PBEsol predicts that Cd$_{4}$HgS$_{2}$TeSe$_{2}$ (No. 8) has a volume of 28.0 Å³/atom.
HSE06 predicts that Y$_{6}$P$_{5}$As (No. 12) has a computed band gap of 0.00 eV.
PET-OMAD-S (machine-learned potential) gives YTaAl (No. 129) a bulk modulus of 81 GPa.
HSE06 gives a neutral vacant Pd site (12-fold site) in Pd$_{4}$Sn (No. 43) (30-atom simulation cell) a density of states within about 0.4 eV of the Fermi level of 0.362 states/eV per atom.
HSE06 gives orthorhombic ZnSnN2 (Pna21) a computed band gap of 1.34 eV.
BEEF-vdW gives Zn replacing Tl (site 1 of 2) in FrTl$_{3}$I$_{4}$ (No. 65) (1/12 substitution) a net spin moment of the cell of 1.001 μB and a largest spin moment on one atom of 0.356 μB.
MACE-MPA-0 (machine-learned potential) predicts that the (101) facet of vanadium dioxide(R) (film thickness 7.2 Å) has a surface energy of 0.94 J/m2.
HSE03 predicts that a (10-10) film of MgLaCu2 (about 8 Å thick, with Co for the outermost Cu) has a net moment of 0.35 μB/atom.
r²SCAN predicts that Nb$_{4}$ZnC$_{2}$P (No. 38) has a lattice constant a of 12.44 Å, a lattice constant b of 3.236 Å, a lattice constant c of 5.605 Å, a density of 7.240 g/cm³, a mean distance to the nearest neighbour of 2.319 Å and a mean distance from P to its 6 nearest neighbours of 2.541 Å.
r²SCAN gives La$_{2}$Ni$_{3}$AuAs$_{4}$ (No. 115) a lattice constant a of 4.335 Å and a lattice constant c of 9.629 Å.
PBEsol predicts that the (010) surface of Ba2SrPd (Immm) (6.1 Å film) has a surface energy of 0.40 J/m2.
r2SCAN+rVV10 gives a Ti$_{2}$VSi$_{2}$Ge(010) slab (No. 65) (film thickness 10.7 Å) a density of states within about 0.2 eV of the Fermi level of 0.563 states/eV per atom.
PBEsol gives C replacing N (6-fold site) in magnesium boron nitride (No. 123) (1/24 substitution) a net spin moment of the cell of 1.074 μB and a largest spin moment on one atom of 0.404 μB.
PBEsol predicts that a Mg$_{3}$ZnAl$_{3}$Ge$_{2}$(10$\bar{1}$0) slab (No. 189) (film thickness 17.5 Å) has a surface energy of 0.86 J/m2.
rVV10 gives Bi replacing Sn (site 1 of 2) in CaRu$_{4}$Sn$_{6}$ (No. 121) (1/18 substitution) (remark: doubtful: it includes the strain energy of another functional's geometry) a substitution energy of 0.36 eV.
r2SCAN+rVV10 gives Ta$_{8}$V$_{8}$Fe$_{5}$Co$_{3}$ (No. 89) an energy of formation of 0.06 eV/atom.
r2SCAN+rVV10 gives an InMnGaF$_{6}$(11$\bar{2}$0) slab (No. 149) (film thickness 10.9 Å) a largest spin moment on one atom of 4.428 μB.
PBEsol gives an Ir$_{3}$B$_{2}$(010) slab (No. 43) (film thickness 6.0 Å) a density of states within about 0.2 eV of the Fermi level of 0.848 states/eV per atom.
PBEsol gives an ordered InP$_{0.2}$As$_{0.8}$(100) slab (No. 44) (film thickness 8.6 Å) a computed smallest direct gap of 0.930 eV.
r²SCAN predicts that Pb$_{3}$Cd$_{2}$S$_{5}$ (No. 12) has a mean distance from Pb to its 6 nearest neighbours of 2.951 Å.
r²SCAN gives a CoCu$_{3}$(11$\bar{2}$0) slab (No. 187) (film thickness 6.2 Å) a work function of 4.43 eV.
r²SCAN gives alpha-Sr$_{2}$CrO$_{4}$ (No. 139) a computed band gap of 0.00 eV. Experiment gives Sr2CrO4 (I4/mmm) a band gap of 0.3 eV (film, in-plane optical conductivity).
PBEsol predicts that Co substituting for Ta (site 1 of 2) in BiTaO4 (P-1) (1 in 4) (remark: doubtful) has a computed widest gap near the Fermi level of 1.036 eV. Measurements on undoped BiTaO4 (P-1) find a band gap of 3.06 eV (powder, UV-vis diffuse reflectance).
PBEsol gives In substituting for Sn in TiSnTe4 (I-4) (1 in 5) a substitution energy of 0.08 eV.